First-principles data

Formula; Case; Functional; Mean atomic volume [Å^3/atom]; measured
CaF2-type NiSi₂; -1% biaxial strain in the (001) plane; LDA; 12.8; unstrained NiSi2 (Fm-3m): volume = 13.17 Å³/atom (diffraction)